Simulation summary

## SiTeY2 [P4/mmm]
HSEsol results
volume: 26.3 Å³/atom

## Ga4Al2PSb5 [P3m1]
r2SCAN0 results
volume: 27.1 Å³/atom

## AsCo2GeY [Fmm2]
PET-OMat-S (machine-learned potential) results
volume: 15.9 Å³/atom

## BeCd2Se3 [P3m1]
r²SCAN results
volume: 24.8 Å³/atom

## LiMgPtSn [F-43m]
r²SCAN results
volume: 16.8 Å³/atom
measured: volume 16.36 Å³/atom (diffraction)

## ordered Mg0.5Zn0.5Se [R3m], biaxial ε∥ = -2.4%, (0001) plane
PBEsol+U results
volume: 23.1 Å³/atom

## IrMo3 [Pm-3n], -2% strain applied along the [111] axis
mBEEF results
volume: 14.9 Å³/atom

## Mg3Ge2ZnO6 [Pm]
r2SCAN+rVV10 results
volume: 11.8 Å³/atom

## GaMo6Pt [Pm-3]
PET-OMat-S (machine-learned potential) results
volume: 15.5 Å³/atom

## Ag3La4Pd2Zn3 [Fmm2]
SCAN+rVV10 results
volume: 22.9 Å³/atom

## LuPd4In [F-43m]
HSE06 results
volume: 17.7 Å³/atom

## In2Ga2AlN5 [R3m]
r²SCAN results
volume: 12.8 Å³/atom